DFT results

Li2In2GeS6 (space group Cc) / HSE06+D3 / volume 21 Å³/atom; vs observed: volume = 22.29 Å³/atom (296 K, diffraction)
MgBr2 (space group P-3m1) / r²SCANh / volume 28 Å³/atom
tetragonal Mo₂N / vdW-DF-cx / volume 12 Å³/atom; vs observed: volume = 11.76 Å³/atom (diffraction)
Cu₃N (space group Pm3̄m) / HSE06+D3 / volume 13 Å³/atom; vs observed: volume = 13.87 Å³/atom (diffraction)